Computed values

formula; space group; case; theory; remark; result; lab value
Ta4Mo3Ir; Pmmm; -; vdW-DF3-opt1; doubtful: it includes the strain energy of another functional's geometry; formation energy per atom -0.32 eV/atom; -
Au1 C2 Nb4 Si1; #187; -; PBEsol; -; average volume per atom 14.2 A^3/atom; -
InAl4AsPSb3; Cm; -; HSE06; -; "mean bond length at the As site for 4-fold coordination 2.507 angstrom; mean bond length at the P site for 4-fold coordination 2.438 angstrom"; -
ZnSnO3; R32; neutral Sn interstitial, 40-atom cell; HSE06; -; "calculated widest gap in the density of states around EF 1.542 eV; calculated highest occupied to lowest unoccupied eigenvalue gap 1.458 eV"; undoped ZnSnO3 (R-3): optical gap 3.7 eV (at an unstated temperature, by optical absorption)
Ge1 Ru1 Si1(100) surface; #129; 10.2 Å thick film; MS2; -; density of states within about 0.2 eV of the Fermi energy 0.344 states/eV per atom; -
Ba5Bi2OSe; P4/mmm; Br substituting for Se, 1 in 4; PBEsol; doubtful; substitution energy E_sub -0.03 eV; -
Ba5 Ga1 Mg4; -; film, in (110) orientation,, film thickness ~9 Å, {110}-oriented with respect to the parent cubic axes, Al in place of the outermost Ga; r²SCAN; -; density of states within about 0.2 eV of the Fermi energy 0.999 states/eV per atom; -
Ag2 B1 In1 S4; #82; -; HISS; -; calculated energy band gap 2.70 eV; -